monoclinic Cr3Te4
functional: r2SCAN
shear modulus: 29 GPa
E-modulus: 73 GPa

GeBPO5 (P21/c)
functional: r2SCAN+rVV10
theoretical density: 3.51 g/cm^3
decomposition energy ΔEd (compound minus competing phases): 71 meV/atom
cohesive energy: 5.69 eV/atom

Al19Co6 (C2/m)
functional: r2SCAN
B0: 129 GPa

MoCrCoO4 (Imma)
functional: r2SCAN+U
largest local moment: 2.49 Bohr magnetons
saturation magnetic polarisation Js: 0.00 T
magnetic energy difference ΔE = E_other − EFM (lowest-energy other order): -118 meV per magnetic atom

MgGeAs2 (P3m1)
functional: r2SCAN+rVV10
theoretical density: 4.37 g/cm^3
decomposition energy ΔEd (compound minus competing phases): 219 meV/atom
cohesive energy: 3.14 eV/atom
electronic DOS g(EF): 0.28 per eV per atom

FeCuY2O5 (Pmn21)
functional: HSE06
net magnetization: 0.00 μB per atom

CuMoCa2 (Pmmn)
functional: r2SCAN
theoretical density: 3.69 g/cm^3
decomposition energy ΔEd (compound minus competing phases): 73 meV/atom
cohesive energy: 3.41 eV/atom
electronic DOS g(EF): 0.77 per eV per atom

WHf3N6 (R-3), no spin
functional: r2SCAN
cell volume per atom: 12.2 Å³/atom

RuZnY2O6 (P21/m)
functional: r2SCAN
cell volume per atom: 12.4 Å³/atom

AuBO2 (P21)
functional: r2SCAN
formation energy from the elements: -1.57 eV/atom

rock-salt magnesium sulphide (Fm-3m)
functional: r2SCAN+rVV10
theoretical density: 2.68 g/cm^3
cohesive energy: 4.15 eV/atom
observed: density = 2.66 g/cm³ (calculated from X-ray cell), cohesive energy = 4.04 eV per atom (with the zero-point energy taken out)

CrCs10As14O4I2 (P1), no spin
functional: r2SCAN+rVV10
theoretical density: 4.14 g/cm^3
cohesive energy: 3.23 eV/atom

HgCu2O4 (P-1), no spin
functional: r2SCAN+rVV10
theoretical density: 7.20 g/cm^3
cohesive energy: 3.43 eV/atom

InFeZnO4 (Cm)
functional: r2SCAN+U
cell volume per atom: 11.9 Å³/atom

WRu2O6 (P2/c)
functional: r2SCAN
cell volume per atom: 10.5 Å³/atom

Sr2LaYFe2Al2O11 (P4/mmm)
functional: r2SCAN+U
B0: 165 GPa